DFT results

Calculations on FeV2TeS5 [Cm] with DFT-r2SCAN (remark: doubtful) yield a spin polarization P close to the Fermi level of -27.93 %.

With evGW0@r²SCAN, we obtain for ordered Ga0.5Al0.5As [Pmc2_1] a theoretical energy band gap of 1.87 eV.

With rVV10, we obtain for CTe2 [Pbcn] a theoretical energy band gap of 0.55 eV.

With RPA@PBEsol, we obtain for CoNiCu [P3m1] (remark: doubtful: it includes the strain energy of another functional's geometry) a formation energy from the elements of 0.03 eV per atom.

Experiment gives unstrained NbPd3 (I4/mmm) a = 3.87, c = 7.96 Å (diffraction). With DFT-r2SCAN, we obtain for α-NbPd3 (biaxial ε∥ = +3%, (110) plane) an a-axis length of 3.925 angstrom, a lattice parameter c of 8.269 angstrom, a calculated density of 10.76 g cm⁻³, a mean nearest-neighbour (NN) spacing of 2.704 angstrom, a min. Nb–1NN distance of 2.704 angstrom and a maximum first-shell Nb–neighbour separation r_max of 2.850 angstrom.

Calculations on Sc3Rh2Ag3 [P-62m] (with the lattice vectors of Sc3Co2Ag3) with SevenNet-l3i5 (machine-learned potential) yield a bulk modulus B0 of 132 GPa.

Calculations on Mn2C [Pnnm] with DFT-r2SCAN yield a volume per atom of 10.6 Å^3/atom.

Calculations on CdGeCl4 [C2/m] with r²SCAN+rVV10 yield a bulk modulus B0 of 22 GPa.

With r²SCAN+D3(BJ), we obtain for sulfur(IV) oxide (SO2) [Aea2] (+2% [010] uniaxial strain, lateral dimensions fixed) a mh* (harmonic average over directions) of 1.920 m_0, an energy relative to the unstrained structure of -0.051 meV/atom and a uniaxial stress (tension positive) of 0.416 GPa.

Calculations on Co3Pt2Si5 [P4/mmm] with PET-OMat-S (machine-learned potential) yield a formation energy from the elements of -0.30 eV per atom.

Calculations on Ca2ZnSi [Fm-3m] with DFT-PBEsol (remark: without LO-TO splitting) yield a highest-frequency Γ mode without LO–TO splitting of 219 cm-1.

Calculations on Nb5MoSn2 [P-4m2] with PET-OMat-S (machine-learned potential) (remark: without LO-TO splitting) yield a highest-frequency Γ mode without LO–TO splitting of 204 cm-1.